{"formula": "BaLa₂In₂Se₇", "sg": "Pbam", "xc": "DFT-HSE06", "computed bandgap energy [eV]": 1.61}
{"formula": "BaSn2S5", "sg": "Pccn", "case": "on the r2SCAN+rVV10 structure", "xc": "G0W0 from PBE", "computed bandgap energy [eV]": 2.52, "experiment": "BaSn2S5 (orthorhombic): band gap = 2.35 eV (single crystal, approximate value)"}
{"formula": "Na₂CdGe₂S₆", "sg": "Cc", "xc": "B3LYP", "computed bandgap energy [eV]": 3.50}
{"formula": "BaTe₄O₉", "sg": "C2/c", "xc": "r²SCAN+D3", "computed bandgap energy [eV]": 3.50}
{"formula": "Rb2In2(Te4O10)(TeO3)2", "sg": "P-1", "case": "on the r2SCAN structure", "xc": "r²SCANh", "computed bandgap energy [eV]": 4.22}
{"formula": "HgCr2S4", "sg": "Fd-3m", "case": "on the r2SCAN structure", "xc": "B3LYP", "computed bandgap energy [eV]": 1.32, "experiment": "optical gap = 1.4 eV (spinel, 298 K)"}
{"formula": "claudetite (diarsenic trioxide)", "case": "structure relaxed with r2SCAN+rVV10", "xc": "DD-RSH-CAM with spin-orbit coupling", "computed bandgap energy [eV]": 6.19, "experiment": "band gap = 4.0 eV (monoclinic)"}
{"formula": "cubic cobalt diselenide", "sg": "Pa3̄", "xc": "vdW-DF2", "computed bandgap energy [eV]": 0.00, "experiment": "band gap = 0 eV (pyrite, a metal, no gap)"}
{"formula": "CuMnO₂", "sg": "C2/m", "xc": "PBE+U", "computed bandgap energy [eV]": 0.47}
{"formula": "GdScS₃", "sg": "Pnma", "xc": "r²SCAN+D4", "computed bandgap energy [eV]": 2.08, "experiment": "band gap = 2.1 eV (optical band gap)"}
{"formula": "garnet-type Co₃Al₂Si₃O₁₂", "xc": "DFT-HSE06", "computed bandgap energy [eV]": 5.04}
{"formula": "monoclinic Cu2GeS3", "sg": "Cc", "case": "on the r2SCAN structure", "xc": "DFT-HSE06", "computed bandgap energy [eV]": 1.20, "experiment": "band gap = 1.59 eV (exciton photoluminescence)"}